Computed values

| Formula | Symmetry | System | Theory | Remark | Theoretical band gap [eV] | observed |
|---|---|---|---|---|---|---|
| cubic YAuPb | F4̄3m | (110) surface plane, 11.9 Å thin film | DFT (r2SCAN) | - | 0.00 | - |
| orthorhombic SnGeSi₆ | Amm2 | - | DFT (PBE) | - | 0.00 | - |
| monoclinic Si₂SeS₃ | Cm | - | RPBE+D3 | - | 2.36 | - |
| WRh3 | P63/mmc | (0001) surface, 6.5 Å film | DFT (LDA) | - | 0.00 | - |
| tetragonal PbSnO₂ | P4mm | 2D sheet, 3 layers thick | HSE06@PBE | - | 1.01 | - |
| rhombohedral InAlGa₂O₆ | R3 | - | HSE06@PBE | - | 4.32 | - |
| In | Im-3m | (111) surface, 15.1 Å film | DFT (r2SCAN) | - | 0.00 | bulk In (phase not stated): band gap = 0 eV (a metal, no gap) |
| Bi2Sb4Se6Te3 | C2/m | - | PBE+D3(BJ) | - | 0.23 | - |
| B2 cesium iodide | - | (110) surface plane, 13.2 Å thin film | HSE06@PBE | - | 4.24 | bulk CsI (Pm-3m): band gap = 6.2 eV |
| orthorhombic Mg₅SSe₃Te | Imm2 | (100) surface plane, 4.3 Å thin film | DFT (PBE) | - | 2.49 | - |
| monoclinic Ru₂GeSi | P2₁ | - | DFT (LDA) | doubtful: the gap is so narrow that the bands may be crossed or inverted | 0.14 | RuSi0.5Ge0.5 (alloy, P213): band gap = 0.2 eV (electrical transport) |
| Cd₂PCl | - | (112̄0)-oriented slab, about 9 Å thick, orientation given in the ordered crystal's axes, with bismuth in place of the outermost phosphorus | DFT (PBEsol) | - | 0.66 | - |
| tetragonal Fe₂RhCo | P4/mmm | (110) surface plane, 8.2 Å thin film | DFT (PBEsol) | - | 0.00 | - |
| Mg2Zn3CdO6 | Cm | - | PBE+D3 | - | 1.06 | - |
| Cs2CuNbSe4 | Fddd | (100) surface, 7.2 Å film | DFT (PBE) | - | 0.00 | - |
| quartz (silica) | P3₂21 | - | DFT (PBEsol) | - | 5.74 | band gap = 9.0 eV (quartz, approximate) |
| monoclinic In₂GaAl₃P₃As₃ | Cm | (010) surface plane, 6.1 Å thin film | hybrid DFT (HSE06) | - | 1.19 | - |
| trigonal MgZnO₂ | P3m1 | (112̄0) surface plane, 9.9 Å thin film | DFT (LDA) | - | 2.09 | Mg0.5Zn0.5O (alloy): band gap = 4.5 eV (film) |
| monoclinic W₂MoS₄Se₂ | Cm | 2D sheet, 1 monolayer | DFT (LDA) | - | 1.76 | - |
| ScTaO4 | P-1 | (010) surface, 10.2 Å film | DFT (r2SCAN) | - | 2.95 | - |
| cubic CsRbPtCl₆ | F4̄3m | - | DFT (PBE) | - | 1.96 | - |
| orthorhombic InGaAlAs₃ | Imm2 | (010) surface plane, 8.3 Å thin film | HSE06@PBE | - | 1.70 | - |
| orthorhombic TiRe | Cmmm | (010) surface plane, 13.7 Å thin film | DFT (PBE) | - | 0.00 | - |
| trigonal In₃Ga₂AlN₆ | P3m1 | - | hybrid DFT (HSE06) | - | 1.32 | - |
| HfScW2Mo2 | Imm2 | - | DFT (r2SCAN) | - | 0.00 | - |
| TiGe3O8 | Immm | - | DFT (r2SCAN) | - | 2.10 | - |
| trigonal HfSSe | P3m1 | 2D sheet, 4 layers thick | PBE+rVV10L | - | 0.57 | - |
| cubic TiCo | Pm3̄m | (110) surface plane, 12.5 Å thin film | DFT (LDA) | - | 0.00 | bulk TiCo (Pm-3m): band gap = 0 eV (a metal, no gap) |
| B82-Zr2Al | P63/mmc | - | DFT (PBEsol) | - | 0.00 | Zr2Al (phase not stated): band gap = 0 eV (metallic, no gap) |
| zinc-blende SiGe | F-43m | (110) surface, 9.8 Å film, hydrogen-capped | DFT (r2SCAN) | - | 1.32 | Si0.5Ge0.5 (alloy, amorphous): optical gap = 1.45 eV (film, hydrogenated a-Si,Ge:H, about 50 at.% Ge, glow discharge, Tauc plot) |
| tetragonal hafnium oxide (HfO₂) | P4₂/nmc | (100) surface plane, 3.6 Å thin film | DFT (PBE) | - | 3.91 | bulk HfO2 (phase not stated): band gap = 5.55 eV |
| orthorhombic TiMo | Cmmm | (010) surface plane, 11.6 Å thin film | WC | - | 0.00 | - |